When SrCaCoN2 (C2/m) is calculated with Boltzmann equation in r²SCAN, the coherence fraction κ_C/(κ_P + κ_C) at 300 K from r2SCAN BTE calculations is 5.37 % and the r2SCAN average phonon linewidth-to-frequency ratio at 300 K is 2.5 %. We ran Boltzmann equation in r²SCAN+rVV10 on CaLa2Se4 (#122) and found that its coherence fraction κ_C/(κ_P + κ_C) at 300 K from r2SCAN BTE calculations is 14.50 %, its κ_L anisotropy (max/min) at 300 K from the r²SCAN phonon BTE is 1.03, its lattice contribution to the thermal conductivity along the least conducting axis at 300 K, calculated by solving the BTE with the r²SCAN functional is 1.49 W m-1 K-1, its ⟨Γ/ω⟩ (phonon BTE, r2SCAN, 300 K) is 1.73 %, its average lattice thermal conductivity at 300 K from the Boltzmann transport equation with r2SCAN is 1.51 W m-1 K-1 and its average lattice thermal conductivity at 300 K for a grain size of 50 nm (r2SCAN+rVV10) is 1.1 W m-1 K-1. We ran Boltzmann equation in r²SCAN on Cu3Mg2O6Sb (#167) and found that its coherence fraction κ_C/(κ_P + κ_C) at 300 K from r2SCAN BTE calculations is 2.78 %, its κ_L anisotropy (max/min) at 300 K from the r²SCAN phonon BTE is 1.23, its lattice contribution to the thermal conductivity along the least conducting axis at 300 K, calculated by solving the BTE with the r²SCAN functional is 14.37 W m-1 K-1, its ⟨Γ/ω⟩ (phonon BTE, r2SCAN, 300 K) is 1.14 % and its average lattice thermal conductivity at 300 K from the Boltzmann transport equation with r2SCAN is 15.47 W m-1 K-1. We ran Boltzmann equation in r²SCAN on BaO2Zn (#152) and found that its coherence fraction κ_C/(κ_P + κ_C) at 300 K from r2SCAN BTE calculations is 9.33 %, its κ_L anisotropy (max/min) at 300 K from the r²SCAN phonon BTE is 1.15, its lattice contribution to the thermal conductivity along the least conducting axis at 300 K, calculated by solving the BTE with the r²SCAN functional is 2.74 W m-1 K-1, its ⟨Γ/ω⟩ (phonon BTE, r2SCAN, 300 K) is 3.16 % and its average κ_L (r2SCAN, 300 K) is 2.88 W m-1 K-1. We ran Boltzmann equation in r²SCAN on BaO6Sb2 (#162) and found that its coherence fraction κ_C/(κ_P + κ_C) at 300 K from r2SCAN BTE calculations is 2.26 %, its κ_L anisotropy (max/min) at 300 K from the r²SCAN phonon BTE is 2.61, its lattice contribution to the thermal conductivity along the least conducting axis at 300 K, calculated by solving the BTE with the r²SCAN functional is 4.03 W m-1 K-1, its ⟨Γ/ω⟩ (phonon BTE, r2SCAN, 300 K) is 0.93 % and its average κ_L (r2SCAN, 300 K) is 8.37 W m-1 K-1. When GdV2O4 (I41/amd) is calculated with Boltzmann equation in r²SCAN, the coherence fraction κ_C/(κ_P + κ_C) at 300 K from r2SCAN BTE calculations is 5.34 % and the ⟨Γ/ω⟩ (phonon BTE, r2SCAN, 300 K) is 1.46 %. When O12TeY6 (#148) is calculated with Boltzmann equation in r²SCAN, the coherence fraction κ_C/(κ_P + κ_C) at 300 K from r2SCAN BTE calculations is 6.61 %, the r2SCAN anisotropy ratio (max/min) of the lattice thermal conductivity κ_L at 300 K is 1.3, the minimum over directions of the r2SCAN lattice thermal conductivity (LTC) at 300 K is 5.83 W m-1 K-1, the r2SCAN average phonon linewidth-to-frequency ratio at 300 K is 1.7 % and the average lattice thermal conductivity at 300 K from the Boltzmann transport equation with r2SCAN is 6.41 W m-1 K-1. When O5TeZn2 (#15) is calculated with Boltzmann equation in r²SCAN, the coherence fraction κ_C/(κ_P + κ_C) at 300 K from r2SCAN BTE calculations is 14.65 %, the κ_L anisotropy (max/min) at 300 K from the r²SCAN phonon BTE is 1.62, the minimum over directions of the r2SCAN lattice thermal conductivity (LTC) at 300 K is 2.55 W m-1 K-1, the ⟨Γ/ω⟩ (phonon BTE, r2SCAN, 300 K) is 3.04 % and the average lattice thermal conductivity at 300 K from the Boltzmann transport equation with r2SCAN is 3.32 W m-1 K-1. We ran Boltzmann equation in r²SCAN on As2Ga2Sr (#10) and found that its coherence fraction κ_C/(κ_P + κ_C) at 300 K from r2SCAN BTE calculations is 5.23 %, its κ_L anisotropy (max/min) at 300 K from the r²SCAN phonon BTE is 1.60, its lattice contribution to the thermal conductivity along the least conducting axis at 300 K, calculated by solving the BTE with the r²SCAN functional is 3.61 W m-1 K-1, its ⟨Γ/ω⟩ (phonon BTE, r2SCAN, 300 K) is 1.06 % and its average lattice thermal conductivity at 300 K from the Boltzmann transport equation with r2SCAN is 4.70 W m-1 K-1. When LiZn2InTe4 (I-42m) is calculated with Boltzmann equation in r²SCAN+rVV10, the coherence fraction κ_C/(κ_P + κ_C) at 300 K from r2SCAN BTE calculations is 1.02 %, the κ_L anisotropy (max/min) at 300 K from the r²SCAN phonon BTE is 1.04, the lattice contribution to the thermal conductivity along the least conducting axis at 300 K, calculated by solving the BTE with the r²SCAN functional is 6.84 W m-1 K-1, the ⟨Γ/ω⟩ (phonon BTE, r2SCAN, 300 K) is 1.38 % and the average lattice thermal conductivity at 300 K from the Boltzmann transport equation with r2SCAN is 7.04 W m-1 K-1. We ran Boltzmann equation in r²SCAN on Al3N5Sr3 (#2) and found that its coherence fraction κ_C/(κ_P + κ_C) at 300 K from r2SCAN BTE calculations is 7.00 %, its κ_L anisotropy (max/min) at 300 K from the r²SCAN phonon BTE is 1.36, its lattice contribution to the thermal conductivity along the least conducting axis at 300 K, calculated by solving the BTE with the r²SCAN functional is 4.74 W m-1 K-1, its r2SCAN average phonon linewidth-to-frequency ratio at 300 K is 1.3 % and its average lattice thermal conductivity at 300 K from the Boltzmann transport equation with r2SCAN is 5.39 W m-1 K-1. We ran Boltzmann equation in r²SCAN+rVV10 on As4BeCaSn2 (#82) and found that its coherence fraction κ_C/(κ_P + κ_C) at 300 K from r2SCAN BTE calculations is 4.16 %, its κ_L anisotropy (max/min) at 300 K from the r²SCAN phonon BTE is 1.33, its lattice contribution to the thermal conductivity along the least conducting axis at 300 K, calculated by solving the BTE with the r²SCAN functional is 1.66 W m-1 K-1, its ⟨Γ/ω⟩ (phonon BTE, r2SCAN, 300 K) is 1.93 % and its r²SCAN+rVV10 κ_l,avg at T = 300 K is 2.03 W m-1 K-1. We ran Boltzmann equation in r²SCAN+rVV10 on AlSb and found that its coherence fraction κ_C/(κ_P + κ_C) at 300 K from r2SCAN BTE calculations is 0.56 %, its κ_L anisotropy (max/min) at 300 K from the r²SCAN phonon BTE is 1.00, its lattice contribution to the thermal conductivity along the least conducting axis at 300 K, calculated by solving the BTE with the r²SCAN functional is 56.30 W m-1 K-1, its ⟨Γ/ω⟩ (phonon BTE, r2SCAN, 300 K) is 0.18 % and its average lattice thermal conductivity at 300 K from the Boltzmann transport equation with r2SCAN is 56.30 W m-1 K-1. When it is measured, the thermal conductivity is 56 W/(m K) (300 K). When CaPb3Te4 (#65) is calculated with Boltzmann equation in r²SCAN+rVV10, the coherence fraction κ_C/(κ_P + κ_C) at 300 K from r2SCAN BTE calculations is 12.50 %, the κ_L anisotropy (max/min) at 300 K from the r²SCAN phonon BTE is 1.16, the lattice contribution to the thermal conductivity along the least conducting axis at 300 K, calculated by solving the BTE with the r²SCAN functional is 1.38 W m-1 K-1, the ⟨Γ/ω⟩ (phonon BTE, r2SCAN, 300 K) is 3.84 % and the average lattice thermal conductivity at 300 K from the Boltzmann transport equation with r2SCAN is 1.49 W m-1 K-1. We ran Boltzmann equation in r²SCAN+rVV10 on kyanite (Al2O5Si) and found that its coherence fraction κ_C/(κ_P + κ_C) at 300 K from r2SCAN BTE calculations is 3.17 %, its κ_L anisotropy (max/min) at 300 K from the r²SCAN phonon BTE is 1.24, its lattice contribution to the thermal conductivity along the least conducting axis at 300 K, calculated by solving the BTE with the r²SCAN functional is 23.49 W m-1 K-1, its ⟨Γ/ω⟩ (phonon BTE, r2SCAN, 300 K) is 0.72 % and its r²SCAN+rVV10 κ_l,avg at T = 300 K is 25.5 W m-1 K-1. Measurements on Al2O5Si (P-1) find a thermal conductivity of 12.3 W/(m K) (polycrystal, 308 K, steady-state). When BeO2Zn (#122) is calculated with Boltzmann equation in r²SCAN, the coherence fraction κ_C/(κ_P + κ_C) at 300 K from r2SCAN BTE calculations is 1.14 %, the κ_L anisotropy (max/min) at 300 K from the r²SCAN phonon BTE is 1.20, the lattice contribution to the thermal conductivity along the least conducting axis at 300 K, calculated by solving the BTE with the r²SCAN functional is 23.48 W m-1 K-1, the r2SCAN average phonon linewidth-to-frequency ratio at 300 K is 0.9 % and the average κ_L (r2SCAN, 300 K) is 26.64 W m-1 K-1.